{"formula": "KNi₂Sb₂", "sg": "I4/mmm", "xc": "r2SCAN+rVV10", "heat of formation [eV per atom]": -0.23}
{"formula": "Ba₂Fe₂O₅", "sg": "P4/mmm", "xc": "r2SCAN+U", "heat of formation [eV per atom]": -2.32}
{"formula": "NaReO₄", "sg": "P4̄3m", "experiment": "NaReO4 (I41/a): formation enthalpy -249.4 kcal/mol (298 K)", "xc": "DFT-PBE", "heat of formation [eV per atom]": -1.85}
{"formula": "RbAgHgTe₂", "sg": "I4̄m2", "xc": "r2SCAN+rVV10", "heat of formation [eV per atom]": -0.52}
{"formula": "NiPtSi₂S₂", "sg": "P2₁", "xc": "DFT-r2SCAN", "heat of formation [eV per atom]": -0.62}
{"formula": "YHfN₂", "sg": "Fd3̄m", "xc": "DFT-r2SCAN", "heat of formation [eV per atom]": -1.98}
{"formula": "CeZnPO", "sg": "R3̄m", "xc": "r2SCAN+rVV10", "heat of formation [eV per atom]": -2.05}
{"formula": "Na₁₃Hg₅", "sg": "I4/m", "xc": "DFT-PBE", "heat of formation [eV per atom]": -0.17}
{"formula": "Ba₂CoSbO₆", "sg": "I4/mmm", "xc": "r2SCAN+U", "heat of formation [eV per atom]": -2.26}
{"formula": "NaCu₄Te₃", "sg": "P6̄m2", "xc": "DFT-r2SCAN", "heat of formation [eV per atom]": -0.26}
{"formula": "TlBiKrO₂", "sg": "Cmcm", "xc": "r2SCAN+rVV10", "heat of formation [eV per atom]": -0.85}
{"formula": "Cs₂MoO₄", "sg": "Fd3̄m", "experiment": "Cs2MoO4 (Pnma): formation enthalpy -1514 kJ/mol, or -2.242 eV/atom (298.15 K, solution calorimetry)", "xc": "DFT-r2SCAN", "heat of formation [eV per atom]": -2.20}
{"formula": "CsTl₄F₅", "sg": "I4̄", "xc": "DFT-r2SCAN", "heat of formation [eV per atom]": -2.05}
{"formula": "SrZn2", "sg": "I41/amd", "xc": "DFT-r2SCAN", "heat of formation [eV per atom]": -0.24}
{"formula": "Ni₂MnF₆", "sg": "Cmmm", "xc": "DFT-PBE", "heat of formation [eV per atom]": -1.92}
{"formula": "Li₄CaS₃", "sg": "P4̄3m", "xc": "r2SCAN+rVV10", "heat of formation [eV per atom]": -1.30}